Computed values

PBE predicts that the (11-20) face of barium silicide (BaSi2) [P6/mmm] (d_slab = 8.2 Å) has an E_vac − E_F of 3.18 eV. PBE gives a (111) slab of titanium (Ti) (thickness ≈ 14 Å) an E_vac − E_F of 4.48 eV. PBE predicts that the (100) WTiO4 surface [I-4m2] (d_slab = 3.9 Å) has an E_vac − E_F of 4.11 eV. PBE+D3(BJ) gives the (100) CaZn2Ge2 surface [P4/nmm] (d_slab = 4.2 Å) an E_vac − E_F of 4.00 eV. LDA predicts that the (001) β-zirconium monosilicide surface (d_slab = 9.4 Å) has an E_vac − E_F of 3.85 eV. As measured, the (111) surface of Au (Fm-3m) has a work function of 5.31 eV ((111) face). PBEsol+D3(BJ) gives the (111) face of gold (Au) [Fm-3m] (d_slab = 7.1 Å) an E_vac − E_F of 5.34 eV. BLYP gives a (001) film of NiCu4 (about 11 Å thick ({311} on the underlying cubic axes), with Fe for the outermost Cu) an E_vac − E_F of 3.41 eV. r2SCAN gives a two-dimensional (2D) nanosheet of Pb3Si2C3 (remark: doubtful) an E_vac − E_F of 4.19 eV. PBE gives the (110) MoSi2-type Ti2Pd surface [I4/mmm] (d_slab = 6.6 Å) an E_vac − E_F of 4.02 eV. PBE predicts that the (10-11) PdIr surface [R-3m] (d_slab = 4.7 Å) has an E_vac − E_F of 5.25 eV. PBEsol gives a (001) slab of titanium monosilicide (TiSi) (≈10 Å thick, Si → Pt substitution at the outermost Si sites) (remark: doubtful) an E_vac − E_F of 4.48 eV. rev-vdW-DF2 predicts that the (010) surface of PtSeTe [Cm] (7.8 Å film) has an E_vac − E_F of 4.96 eV. PBE predicts that a two-dimensional (2D) nanosheet of CdGeSe3 [R3m] (thickness 1 layer) (remark: doubtful) has an E_vac − E_F of 6.13 eV. PBE gives the (001) Ti2WSi6 surface [C2/m] (d_slab = 9.1 Å) an E_vac − E_F of 4.87 eV. LDA gives the (010) Co3NiSi2 surface [P21/m] (d_slab = 7.3 Å) an E_vac − E_F of 5.19 eV. LDA gives a two-dimensional (2D) nanosheet of tantalum nickel sulfide (Ta2NiS5) [Cmcm] (thickness 1 layer) an E_vac − E_F of 5.80 eV.